According to RPBE, K2PtH4 (I4/mmm) has a theoretical bandgap of 2.84 eV.
At the PET-OMat-S (machine-learned potential) level, InGaAlN3 (Cm) shows a volume of 12.6 A^3/atom.
According to DFT (PBEsol), Ti2MoAl(110) surface (Fm-3m) (6.7 Å thick layer) has a density of states N(E) averaged over approximately EF ± 0.2 eV of 1.107 states/eV per atom.
At the DFT (PBEsol) level, Bi substituting for Sn in Fe3Sn (P63/mmc) (1 in 6) shows a density of states N(E) averaged over approximately EF ± 0.4 eV of 0.756 states/eV per atom, a spin polarization P close to the Fermi level of -17.57 %, a total spin magnetic moment of the cell of 40.77 μB and a largest single-site spin moment (m_max) of 2.285 μB.
At the PW91 level, VCoSi (F-43m) shows a volume of 13.3 A^3/atom. Measurements on VCoSi (Pnma) find a volume of 12.23 Å³/atom (293 K, diffraction).
At the DFT (PBE) level, a neutral Y-on-Ta antisite (site 1 of 2) in LaYTa2O8 (P2) (24-atom cell) shows a total spin magnetic moment of the cell of 1.954 μB and a largest single-site spin moment (m_max) of 0.346 μB.
At the PET-OMat-S+D3(BJ) (machine-learned potential) level, Sc substituting for Sn in Pb2SnTiO6 (P4mm) (1 in 4) shows a substitution energy of -4.08 eV.
At the DFT (PBE) level, the In_{Sn} defect in ordered Sn0.5Ge0.5Se2 (I-4) (biaxial ε∥ = +1.5% on (001), doping level 1/5) shows a cell length a of 6.284 angstrom, a lattice constant c of 9.820 angstrom, a mean distance between the dopant and its 4 nearest neighbours of 2.633 angstrom and a volumetric strain based on volume per atom of -0.269 %.
According to PET-OMat-S (machine-learned potential), PtFeCo5Ni (Immm) has a VRH shear modulus G of 89.68 GPa, a Hill Young's modulus EH of 232.1 GPa, a frequency of the highest optical mode at Γ in the computed cell of 272.8 1/cm and an E_mix (ref. PtFeNi6 and PtFeCo6, both Fm-3m) of -2.776 meV per atom.
According to PBE+D3(BJ), zinc blende SnC(110) surface (slab thickness 8.9 Å, H-passivated) has a valence band maximum below the vacuum level of 4.52 eV.
According to DFT-LDA, ordered MoAs0.5P0.5(100) surface (Pmn2_1) (5.0 Å thick layer) has a density of states N(E) averaged over approximately EF ± 0.2 eV of 0.562 states/eV per atom.
At the HSE06@PBE level, Cd2ZnS2Se(010) surface (Imm2) (4.1 Å thick layer) shows a theoretical bandgap of 2.74 eV.
At the HSE06@PBE level, the (001) surface of rock-salt SrS (Fm-3m) (17.9 Å film) shows a theoretical bandgap of 3.48 eV. As measured, bulk SrS (face-centred cubic, Fm-3m) has a band gap of 4.3 eV.
According to HSE06@PBE, LiAgTaNbO6 (C2) has a theoretical widest DOS gap near the Fermi level EF of 4.335 eV and a theoretical HOMO-LUMO gap of 4.335 eV.
At the r2SCAN+rVV10 level, Ti2AlN (Cmcm) (ε_biaxial = -0.5%, strain plane (10-10) in the ordered-cell basis) shows a density of states N(E) averaged over approximately EF ± 0.4 eV of 0.420 states/eV per atom.
According to DFT (PBE), CdIn2Se4 (I-42m) has a theoretical bandgap of 0.81 eV. Experimentally, CdIn2Se4 (phase not stated) has a band gap of 1.55 eV (298 K).
According to MACE-MPA-0 (machine-learned potential), AgBiO2 (R-3m) has a K0 of 76 GPa.
According to r2SCAN meta-GGA, Cs3KTl4O4 (P1) has a frequency of the highest optical mode at Γ in the computed cell of 371.2 1/cm and an E_mix (ref. KTlO and CsTlO, both C2/m) of 9.257 meV per atom.
According to DFT (PBE), SnSi2Ge3(100) surface (I-4m2) (slab thickness 6.1 Å, H-passivated) has a z_max − z_min of the non-H nuclei in the slab of 4.174 angstrom and a d_min (non-H atoms only) of 2.406 angstrom.
According to SCAN, the (100) surface of ZrHfO4 (I-4m2) (8.1 Å film) has a valence band maximum below the vacuum level of 7.06 eV.
According to EAM (force field), CoCu (C2/m) has a VRH shear modulus G of 60.71 GPa, a Hill Young's modulus EH of 159.1 GPa, a ν_VRH of 0.311, a vL (polycrystal) of 4.995 km s⁻¹, a polycrystalline transverse sound velocity of 2.618 km s⁻¹ and a Debye temperature from elastic constants of 386.5 K.
At the r2SCAN meta-GGA level, GdYGe2(010) surface (Amm2) (4.3 Å thick layer) shows a net magnetization of 2.11 μB/atom.
At the r2SCAN meta-GGA level, LiBiBr4 (C2/m) shows a theoretical bandgap of 2.75 eV.
According to PBEsol+U, TiGeO4 (Cmmm) has a theoretical widest DOS gap near the Fermi level EF of 1.650 eV and a theoretical HOMO-LUMO gap of 1.650 eV.
According to DFT (PBEsol), the (110) surface of AlN (Fm-3m) (8.6 Å film) has a surface formation energy of 3.45 J m-2.
According to DFT (PBE), half-Heusler LuPtBi has a density of states N(E) averaged over approximately EF ± 0.2 eV of 0.077 states/eV per atom.
According to r2SCAN meta-GGA, Mn2Sb (P4/nmm) (remark: not the ground state) has a theoretical bandgap of 0.00 eV.
At the DFT (PBEsol) level, Ga5AlN6(10-10) surface (P31m) (4.8 Å thick layer) shows an electron affinity χ of 4.21 eV.
According to PET-OMat-S+D3(BJ) (machine-learned potential), a two-dimensional (2D) nanosheet of GeCrTe3 (R-3) (number of layers: 1) has an energy of cleavage of 0.42 J m-2.
At the DFT (PBE) level, the (0001) surface of Mn3Sn (P63/mmc) (4.2 Å film) shows a density of states N(E) averaged over approximately EF ± 0.2 eV of 1.328 states/eV per atom, a spin polarization P close to the Fermi level of 14.19 % and a largest single-site spin moment (m_max) of 2.638 μB.
According to DFT (PBE), O3-LiCoO2(11-20) surface (8.4 Å thick layer) (remark: doubtful: it includes the strain energy of another functional's geometry) has a surface formation energy of 2.10 J m-2.
At the DFT-LDA level, Mo9B5P (C2/m) (far pair) shows a density of states N(E) averaged over approximately EF ± 0.4 eV of 0.601 states/eV per atom.